| crystal | space group | system | method | result | measured |
|---|---|---|---|---|---|
| Ru2Mo2N | P6_3/mmc, No. 194 | - | DFT (r2SCAN) | calculated density 10.75 g cm⁻³; formation energy with respect to competing phases -16 meV atom⁻¹; E_coh 5.99 eV atom⁻¹; electronic DOS g(EF) 0.53 per eV per atom | - |
| Co3SeS5 | P21 | - | DFT (r2SCAN) | max. atomic moment 1.18 μ_B; Js 0.27 T; absolute spin polarisation at the Fermi level 100 %; magnetic energy difference ΔE = E_other − EFM (lowest-energy other order) 34 meV per magnetic atom | - |
| GeV2O4 | Fd-3m, No. 227 | - | DFT (r2SCAN) | computed Eg^dir 0.81 eV | - |
| Bi8La10O27 | P1, No. 1 | - | hybrid DFT (HSE06) | average volume per atom 18.2 Å^3/atom | - |
| W2O3 (tungsten(III) oxide) | R-3c, No. 167 | - | r²SCAN+U | calculated density 11.84 g cm⁻³ | - |
| AlPO4 (aluminum phosphate) | P6, No. 168 | - | DFT (r2SCAN) | ΔEf -2.84 eV atom⁻¹ | AlPO4 (berlinite, hexagonal, P3121): formation enthalpy -1734 kJ/mol (298 K) |
| Mo4MnSiB2 | I4/mcm | - | DFT (r2SCAN) | computed band gap 0.00 eV | - |
| ZnSc2Se4 | Fd-3m | - | r²SCAN+rVV10 | computed Eg^dir 0.48 eV | band gap 1.35 eV (powder, diffuse reflectance) |
| InAsSe3 | Cmc2_1, No. 36 | - | a fit to the RPA's screening (on r²SCAN's bands) | screening parameter 1.22 Å⁻¹ | - |
| WYSbO6 | P2_12_12_1, No. 19 | - | hybrid DFT (HSE06) | computed Eg^dir 3.62 eV; calculated density 6.43 g cm⁻³; formation energy with respect to competing phases 59 meV atom⁻¹ | - |
| MoYS3 | P-31m, No. 162 | neutral v(Mo) | DFT (r2SCAN) | change in total cell magnetization due to one vacancy 0.00 μ_B | - |
| monoclinic cupric oxide | C2/c, No. 15 | - | r²SCAN+U+rVV10 | max. atomic moment 0.63 μ_B; Js 0.00 T; magnetic energy difference ΔE = E_other − EFM (lowest-energy other order) -44.5 meV per magnetic atom | ordered moment 0.68 μB (monoclinic tenorite, AF1 collinear AFM phase, for Cu, neutron diffraction) |